- yttrium silver sulfide YAgS<sub>2</sub> [P3m1]: r²SCAN volume 23.4 Å³ per atom
- FeOCl-type HfNCl: r2SCAN+D4 net magnetic moment 0.00 μB per atom
- copper magnesium tin sulfide Cu<sub>2</sub>MgSnS<sub>4</sub> [I-42m]: AMSET (r2SCAN's bands fitted to HSE06's, with spin-orbit coupling) mobility of holes at 300 K by AMSET 43.9 cm²/(V s), peak power factor with holes at 300 K by AMSET 36.4 μW/(cm K²), Seebeck coefficient with 10¹⁹ holes per cm³ at 300 K by AMSET 403 μV/K, conductivity with 10¹⁹ holes per cm³ at 300 K by AMSET 52 S/cm, peak figure of merit with holes at 300 K for an assumed lattice 0.63, mobility of holes at 300 K by AMSET along the second-best axis 47 cm²/(V s)
- platinum indium silicide Pt<sub>5</sub>InSi [P4/mmm]: r²SCAN root-mean-square Fermi velocity 5.51 10⁵ m/s
- cubic K<sub>2</sub>SiF<sub>6</sub>: HSE06 computed least direct gap 10.14 eV [measured: optical gap = 9.6 eV (powder, 7.3 K, exciton peak in synchrotron VUV luminescence excitation spectrum)]
- Nb<sub>3</sub>GeN [Cmcm]: r²SCAN highest vibration at Γ, without the longitudinal shift 578 cm⁻¹
- tetragonal SmPt2Si2 [P4/nmm, No. 129], (100)-oriented surface: r²SCAN surface energy 1.38 J/m²
- AsTe [Fm-3m]: r2SCAN+rVV10 volume 25.4 Å³ per atom
- Ca<sub>2</sub>SbI [R-3m]: HSE06 computed band gap 1.73 eV
- rubidium lead bromide RbPbBr<sub>3</sub> [Cmcm]: r2SCAN+rVV10 net magnetic moment 0.00 μB per atom
- Ca2BiCl [R-3m]: r2SCANh formation energy -1.61 eV per atom
- La<sub>3</sub>In intermetallic [P6<sub>3</sub>/mmc]: LDA formation energy -0.33 eV per atom
- YOBr [P4/nmm]: r2SCAN+D4 volume 20.5 Å³ per atom
- sodium silver cadmium selenide NaAgCdSe<sub>2</sub> [P3m1]: r²SCAN formation energy -0.74 eV per atom
- potassium gallium silicide KGaSi [P6<sub>3</sub>/mmc]: r2SCAN+rVV10 formation energy -0.19 eV per atom
- thorium antimonide ThSb [Fm-3m]: r2SCAN+rVV10 volume 32.0 Å³ per atom [measured: volume = 31.52 Å³/atom (diffraction)]